Computed values

β-HgS; PBE+D3; V/N 25.9 Å3/atom; vs observed: volume 25.05 Å³/atom (diffraction)
Sc2AsPO8 [I-4m2]; SevenNet-l3i5+D3(BJ) (machine-learned potential); V/N 11.2 Å3/atom
Cd2ZnTe3 [C2]; PBEsol; V/N 31.9 Å3/atom
IrCu3Al5 [Imm2]; PET-OMat-S (machine-learned potential); V/N 14.8 Å3/atom
cubic BaTiO3 [Pm-3m]; PET-MAD-S 1.6+D3(BJ) (machine-learned potential); V/N 12.6 Å3/atom; vs observed: volume 13.14 Å³/atom (298 K, diffraction)
TlVO3 [Pbcm]; PET-OMAD-S (machine-learned potential); V/N 16.3 Å3/atom
Heusler LuCu2In [Fm-3m]; PET-MAD-S 1.6 (machine-learned potential); V/N 17.1 Å3/atom; vs observed: volume 17.24 Å³/atom (diffraction)
alpha-cristobalite SiO2; PBE; V/N 15.2 Å3/atom; vs observed: volume 14.40 Å³/atom (338 K, diffraction)
ordered GeS0.5Se0.5 [Pmc21]; rev-vdW-DF2; V/N 22.3 Å3/atom
TiTaNbC3 [I4mm]; PBE; V/N 10.9 Å3/atom
TiMoGe2Si2 [C2]; MACE-MPA-0 (machine-learned potential); V/N 14.7 Å3/atom
Sb8Se5STe6 [P1]; PBE+D3(BJ); V/N 28.9 Å3/atom